Calculated properties

Ca3Ge4 (P6_3/m, No. 176) by DFT (r2SCAN) → r2SCAN electronic dielectric constant 21.08
Cs8Mg4CrO4(SeO4)7·24H2O (P1, No. 1) by DFT (r2SCAN) → volumetric mass density 2.94 g/cm3, energy relative to the most stable decomposition products -2 meV atom⁻¹, cohesive energy Ec 3.78 eV/atom
TaFePd6 (P4/mmm) by DFT (r2SCAN) → maximum on-site magnetic moment 3.60 μB, magnetization 0.00 T, unsigned degree of spin polarisation at EF 0.00 %, energy by which FM order is favored over the best competing order -42 meV per magnetic atom
(151) GeSiY surface (Cmcm, No. 63) by DFT (r2SCAN) → surface energy per unit area 0.9 J m⁻²
(010) HgMg2Te3 surface (Cc, No. 9) by r2SCAN+rVV10 → semi-local DFT electron affinity (EA) 3.95 eV, ionization potential (semilocal DFT) 5.82 eV
ordered Ga0.75Al0.25N (Cm, No. 8) by r2SCANh → total magnetic moment per atom 0.0 μ_B/atom
Ag2Nb4O11 (Cc, No. 9) by hybrid DFT (HSE06) (remark: without LO-TO splitting) → highest phonon wavenumber at q = 0 (without LO–TO splitting) 893 cm^-1
zinc-blende GaP (F-43m) by r2SCAN+rVV10 → volumetric mass density 4.16 g/cm3, energy relative to the most stable decomposition products -433 meV atom⁻¹, cohesive energy Ec 3.80 eV/atom; vs measured: density 4.138 g/cm³ (zinc blende), cohesive energy 3.69 eV per atom (sphalerite, 298 K, atomization enthalpy, mass spectroscopy)
(110) Mn4Si7 surface (P-4c2, No. 116), non-spin-polarized by DFT-PBEsol (remark: may be polar) → surface energy per unit area 2.6 J m⁻²
(11-20) ordered HgTe0.5S0.5 surface (P3m1, No. 156) by r2SCAN+rVV10 → ionization potential (IP) 5.2 eV
(0001) Ge2S5Sb2 surface (P-3m1, No. 164) by the study of adsorption in HSE06+D4 (starting from r2SCAN's structures) → E_ads of CO (HSE06+D4) -0.10 eV
AuCu3-type Sn3Y (Pm-3m, No. 221) by DFT (r2SCAN) → ΔE for the lowest-energy site swap of two unlike atoms 1.42 eV
Fe3CoAl4 (I4/mmm) by DFT (r2SCAN) → volumetric mass density 5.69 g/cm3, energy relative to the most stable decomposition products 56 meV atom⁻¹, cohesive energy Ec 4.40 eV/atom, DOS at EF 0.40 per eV per atom
HoNiHg (Cmcm) by DFT (r2SCAN) → mean atomic volume 20 A^3/atom
K2ZnS2 (Ibam) by r2SCAN+rVV10 → calculated band gap 3.3 eV; vs measured: optical gap 3.9 eV (powder, diffuse reflectance)
SbV2 (I4/mmm, No. 139), non-spin-polarized by DFT (r2SCAN) → volumetric mass density 7.16 g/cm3, cohesive energy Ec 4.15 eV/atom, DOS at EF 0.47 per eV per atom
KLiO5Si2 (P2_1, No. 4) by DFT (r2SCAN) → total magnetic moment per atom 0.0 μ_B/atom
(301) AlCdCuTe3 surface (C222_1, No. 20) by r2SCAN+rVV10 → surface energy per unit area 0.5 J m⁻²
Zn2BeO3 (Imm2) by r2SCAN+rVV10 → G-modulus 64 GPa, elastic modulus 172 GPa
CaCuZnGe2 (I-4m2) by DFT (r2SCAN) → bulk modulus 78 GPa
Cu4K2Se9Y4 (C2/m, No. 12) by r2SCAN, harmonic → min ω_opt(Γ) (r2SCAN, < 0 if imaginary) 36 cm^-1, frequency of the top phonon branch at Γ at the r2SCAN level, ignoring LO-TO splitting 224 cm^-1, minimum r2SCAN phonon frequency at cell-doubling zone-boundary points (negative if imaginary) 22 cm^-1, most negative vibrational frequency with the r2SCAN meta-GGA (0 if all frequencies are real) 0 cm^-1, upper limit of the r2SCAN phonon spectrum 239 cm^-1, average phonon frequency ⟨ω⟩ calculated with r2SCAN 130 cm^-1
BaMg3GeN4 (P-1), carriers: electrons by HSE06 with spin-orbit coupling where it matters, over all directions → electron band mass 0.74 mₑ
(001) GaRe2Ti3 surface (P4/mmm, No. 123) by RPBE (remark: on the Ti side of (001), nearest to Ti) → dissociation barrier of adsorbed H2O (RPBE) 0.23 eV, ETS for H2O dissociation in RPBE -0.29 eV
(310) Co3RuSc4 surface (Im-3m, No. 229) by DFT (r2SCAN) → surface energy per unit area 2.1 J m⁻²